Simulation summary

crystal; space group; case; functional; remark; result; experiment
ThNiSi; I4_1md; -; r2SCAN+rVV10; -; volume per atom 19.2 Å³/atom; -
GaAl2PSb2; Cm; phosphorus-site selenium (Se(P)), 1 in 6; HSE06 hybrid DFT; -; "calculated largest gap near EF 1.248 eV; calculated electronic gap between occupied and empty levels 0.000 eV"; -
SnGe3Se8; C2; selenium-site tellurium (Te(Se)) (site 4 of 4), 1 in 24; HSE06 hybrid DFT; -; ΔE_sub 0.44 eV; -
Cd2HgS3; P3m1; (11-20) facet, 8.3 Å film; r2SCAN meta-GGA; -; calculated band-gap energy 1.65 eV; -
Hf2TiRh3; P4/mmm; -; PET-MAD-S 1.6 (machine-learned potential); -; "elastic constant C44 42.66 GPa; Poisson's ratio (Voigt–Reuss–Hill average) 0.412; speed of sound (longitudinal, polycrystalline) 4.116 km s⁻¹; transverse sound velocity vt of the polycrystalline aggregate 1.591 km s⁻¹; Debye temperature ΘD from the average sound velocity 211.3 K"; -
K2PdF4; C2/m; (110) facet, 5.0 Å film; CHGNet 0.3.0+D3(BJ) (machine-learned potential); -; γ_surf 0.38 J/m²; -
CaMgGa2Al; I-4m2; (100) facet, 6.4 Å film; r2SCAN+rVV10; -; mean density of states in a window of roughly ±0.2 eV centred on EF 0.651 states/eV per atom; -
Sc4Pd2NiZn; R-3m; Ag substituting for Zn, 1 in 4; HISS; -; mean density of states in a window of roughly ±0.4 eV centred on EF 0.508 states/eV per atom; -
α-GaN; -; gallium-site tellurium (Te(Ga)), 1 in 18; PET-OMat-S (machine-learned potential); -; ΔE_sub 5.77 eV; -
Pd5SnTe2; -; neutral tellurium-on-palladium antisite defect (Te(Pd)) (12-fold site) in a sheet, 32-atom cell; GGA-PBEsol; -; mean density of states in a window of roughly ±0.4 eV centred on EF 0.580 states/eV per atom; -
YInI6; C2; -; rVV10; without LO-TO splitting; ω_max(Γ) 172 cm-1; -
Mo6CoPt; P4/mmm; neutral molybdenum-on-cobalt antisite defect (Mo(Co)), 32-atom cell; BEEF-vdW; -; "mean density of states in a window of roughly ±0.4 eV centred on EF 1.004 states/eV per atom; electron spin polarization in an energy window around EF -6.60 %; net magnetic moment of the simulation cell (spin only) 2.612 μ_B; maximum local spin moment 0.784 μ_B"; -
CsLiPbSe2; C2/m; (100) surface, 7.6 Å film; r2SCAN meta-GGA; -; ionization potential (IP) 4.38 eV; -
Ti5Ta2Pd; Fmm2; neutral Ti vacancy (site 1 of 3), 32-atom cell, from the pure elements; HSE06 hybrid DFT; doubtful: it includes the strain energy of another functional's geometry; E_f 1.73 eV; -
Ru2Ir3Co2; C2/m; (001) facet, 15.6 Å film; GGA-PBEsol; -; γ_surf 3.14 J/m²; -
monoclinic Cu2SiS3; -; silicon-site indium (In(Si)), 1 in 6; SOGGA; doubtful: it includes the strain energy of another functional's geometry; ΔE_sub 0.65 eV; -
LaPrNi4In2; C2/m; -; MACE-MPA-0 (machine-learned potential); -; "G_VRH 29.68 GPa; VRH-averaged elastic modulus E 78.11 GPa; ω_max(Γ) of the simulation cell 211.3 cm-1; energy relative to the composition-weighted average of PrNi2In and LaNi2In in their Pmma forms -0.361 meV/atom; Poisson's ratio (Voigt–Reuss–Hill average) 0.316; speed of sound (longitudinal, polycrystalline) 3.719 km s⁻¹"; -
Cd4S3Te; Pm; cadmium-site thallium (Tl(Cd)) (site 2 of 4), 1 in 16; DD-RSH-CAM; doubtful; calculated largest gap near EF 0.643 eV; -
Mg2Au9Zn; P4/mmm; -; r2SCAN meta-GGA; doubtful; mean density of states in a window of roughly ±0.4 eV centred on EF 0.267 states/eV per atom; -
Zr2Cu3Al; Fmmm; -; r2SCAN meta-GGA; doubtful; "unit-cell parameter a 5.712 Å; unit cell dimension b 8.755 Å; length of lattice vector c 15.14 Å"; -
Zr2S; P6_3/mmc; zirconium-site tin (Sn(Zr)), 1 in 16; r2SCAN meta-GGA; -; ΔE_sub 1.12 eV; -
MgZr2Au3; P4/mmm; -; HSE06 hybrid DFT; -; mean density of states in a window of roughly ±0.2 eV centred on EF 0.587 states/eV per atom; -
SrBiO3; R3; -; optPBE-vdW; -; "calculated largest gap near EF 1.771 eV; calculated electronic gap between occupied and empty levels 1.771 eV"; -
GaAlIn4P3Sb3; Pmm2; -; r2SCAN meta-GGA; -; "transverse sound velocity vt of the polycrystalline aggregate 2.519 km s⁻¹; Debye temperature ΘD from the average sound velocity 274.7 K"; -
Sn2TiO4; P42/mbc; H substituting for O (next to 1 Sn and 2 Ti), 1 in 16; GGA-PBEsol; doubtful: the moment doesn't fit the electron count, so bands are partly filled on this k-mesh; "calculated largest gap near EF 0.711 eV; calculated electronic gap between occupied and empty levels 0.000 eV"; undoped Sn2TiO4 (P42/mbc): band gap = 1.5 eV (powder, surface photovoltage spectroscopy)
ScTiP; P4/nmm; (101) facet, 13.1 Å film; r2SCAN meta-GGA; -; mean density of states in a window of roughly ±0.2 eV centred on EF 0.964 states/eV per atom; -
Cr2ZnC; R-3m; (11-20) facet, 5.6 Å film; GGA-PBEsol; -; γ_surf 2.79 J/m²; -
Pd12AuIn3; P4/mmm; indium-site lead (Pb(In)) (site 2 of 2), 1 in 6; BEEF-vdW; -; mean density of states in a window of roughly ±0.4 eV centred on EF 0.844 states/eV per atom; -
PtPdIn; C2/m; (010) facet, 8.2 Å film; HSE06 hybrid DFT; -; calculated band-gap energy 0.00 eV; -
ScGaAl; Pnma; (010) facet, 8.1 Å film; BEEF-vdW; doubtful: it includes the strain energy of another functional's geometry; γ_surf 1.36 J/m²; -
SmTl3; Pm-3m; (111) surface, 8.2 Å film; GGA-PBEsol; -; "mean density of states in a window of roughly ±0.2 eV centred on EF 3.175 states/eV per atom; electron spin polarization in an energy window around EF 76.31 %; maximum local spin moment 5.796 μ_B"; -
MgSc2Al9; P4/mmm; scandium-site tungsten (W(Sc)), 1 in 8; r2SCAN meta-GGA; -; ΔE_sub 2.17 eV; -